Simulation summary

Q: What does PBE+D4 give for GaAlAsBi(112̄0) surface [R3m, No. 160] (10.5 Å thick film)?
A: The VBM depth below vacuum is 4.43 eV.

Task: estimate the PBE+D3(BJ) result for SnSSe(110) surface [Imma, No. 74] (5.3 Å thick film).
Answer: electron affinity χ 4.61 eV

Task: estimate the DFT (LDA) result for a neutral Al_Sb center in Al₃As₂Sb [P3m1, No. 156] (24-site supercell, all Δμ = 0 relative to the elemental phases) (remark: doubtful).
Answer: formation energy E_f 2.01 eV

Q: What does DFT-r2SCAN give for intermetallic NiAg₃Al₆ [P3̄m1, No. 164]?
A: The N(E) within ~0.4 eV of EF is 0.247 states/eV per atom and the ΔE_mix vs. P3̄m1 Ag₂Al₃ and P3̄m1 Ni₂Al₃ is 15.38 meV/atom.

Task: estimate the LAK result for the (001) surface of rock-salt LiCl [Fm-3m] (15.4 Å film).
Answer: electron affinity χ 0.74 eV

Task: estimate the revPBE result for a F_O center (site 2 of 2) in ruthenium sesquioxide [C2/c, No. 15] (F doping level: 16.7%).
Answer: N(E) within ~0.4 eV of EF 0.607 states/eV per atom

Task: estimate the DFT-r2SCAN result for a Sn_Al center in ordered Ga₀.₅Al₀.₅ [R3̄m, No. 166] (site fraction 1/16) (remark: doubtful).
Answer: N(E) within ~0.4 eV of EF 0.371 states/eV per atom

Task: estimate the PBE0@PBE result for a neutral Ga_Al center in ordered Ga₁.₅Al₀.₅O₃ [R3, No. 146] (cell size N_atoms = 40).
Answer: theoretical largest gap near EF 5.325 eV and theoretical energy of the lowest unoccupied state relative to the highest occupied state 5.325 eV
Measurements on Ga1.5Al0.5O3 (alloy, monoclinic beta, C2/m) find a band gap of 5.15 eV (film, XPS energy loss onset).